Computed values

crystal, symmetry, system, functional, remark, result, experiment
chalcopyrite ZnSiN₂, -, "(110) biaxial strain, ε = -2%", PET-OMat-S (machine-learned potential), -, lowest Γ-point phonon frequency excluding acoustic modes (imaginary reported as negative) 174.2 1/cm, -
hexagonal Zr₄B₂SbS, "P6̄m2, #187", -, SevenNet-0 (machine-learned potential), -, average volume per atom 17.7 Å^3/atom, -
VMo3Ga2C2, P3m1, -, SevenNet-l3i5 (machine-learned potential), -, Voigt–Reuss–Hill shear modulus 57.67 GPa; Young's modulus (Voigt–Reuss–Hill average) 156.7 GPa; elastic constant C11 243.3 GPa; elastic constant C12 130.4 GPa; elastic constant C13 165.1 GPa; elastic constant C33 272.1 GPa, -
LaSiAl, P63/mmc, -, HSE06, doubtful, density of electronic states g(E) within roughly 0.2 eV on either side of the Fermi level 0.186 states/eV per atom, -
scheelite-type ZrSiO₄, -, under an applied pressure of 5 GPa, r2SCAN, -, average volume per atom 9.7 Å^3/atom, ZrSiO4 (I41/a) at ambient pressure: volume = 9.81 Å³/atom (diffraction)
trigonal CsZnBiF₆, "P312, #149", "(101̄0) biaxial strain, ε = -1%", r2SCAN, -, computed lowest direct bandgap 5.223 eV, -
Y2RhSi, Amm2, -, PBEsol, -, polycrystalline transverse sound velocity 2.234 km/s; ΘD (elastic) 270.4 K, -
hexagonal Ti₆PtAl₂, "P6̄2m, #189", -, r2SCAN, -, density of electronic states g(E) within roughly 0.2 eV on either side of the Fermi level 0.890 states/eV per atom, -
rhombohedral Pt₄S₇Te, "R3m, #160", -, HSE06, -, ΘD (elastic) 243.3 K, -
tetragonal Rb₂MoCl₄Br₂, "I4/mmm, #139", in the unit cell of Cs₂MoCl₄Br₂, PBEsol, -, lowest Γ-point phonon frequency excluding acoustic modes (imaginary reported as negative) 11.72 1/cm, -
TaNiCo2Cu2, Imm2, -, HSE06, doubtful: the cell isn't fully relaxed, net magnetic moment μ 0.56 Bohr magnetons per atom, -
cubic AuNi₇, "Fm3̄m, #225", -, LDA (VWN), -, density of electronic states g(E) within roughly 0.2 eV on either side of the Fermi level 1.768 states/eV per atom; spin polarisation in the vicinity of the Fermi level -80.20 %; maximum spin magnetic moment on a single atom 0.682 μB, -